Calculated properties

Ti3Mo5 in Im-3m was studied in SevenNet-l3i5 (machine-learned potential), where its volume per atom equals 15.9 Å³/atom. Within r2SCAN, BaB2HfO6 in No. 148 is found to have a volume per atom of 12.9 Å³/atom. Measurements on BaB2HfO6 (R3c) find a volume of 13.00 Å³/atom (295 K, diffraction). C7Cl9N in No. 43 was studied in r2SCAN+D3(BJ), where its volume per atom equals 20.6 Å³/atom. Within r2SCAN, BiIn2Se in No. 123 is found to have a volume per atom of 28.0 Å³/atom. Within r2SCAN+D3(BJ), NbPtS2Se2 in Pm (at 4 GPa) is found to have a volume per atom of 18.8 Å³/atom. C8H18N2O4 in C2/m (at 1.5 GPa) was studied in r2SCAN+D3(BJ), where its volume per atom equals 7.4 Å³/atom. In the lab, C8H18N2O4 (C2/m) at ambient pressure shows a volume of 8.38 Å³/atom (298 K, diffraction). Within vdW-DF2, Zr6CN5 in No. 12 (uniaxial strain ∥ [010]: -2%) is found to have a volume per atom of 13.0 Å³/atom. Pb2SeS in P4/mmm was studied in PET-OMAD-S (machine-learned potential), where its volume per atom equals 27.1 Å³/atom. Within PBEsol, Al3Nb5C in No. 193 is found to have a volume per atom of 15.4 Å³/atom. Within LDA, R-Nb2O5 is found to have a volume per atom of 14.0 Å³/atom. In the lab, it shows a volume of 14.64 Å³/atom (diffraction). Ba2TiPbO6 in P4/mmm was studied in LDA, where its volume per atom equals 13.9 Å³/atom. Within SevenNet-l3i5 (machine-learned potential), Pb4SiGe3 in Pmm2 (remark: doubtful: it relaxed to a cell whose proportions differ from the given one's by over 8%) is found to have a volume per atom of 31.3 Å³/atom.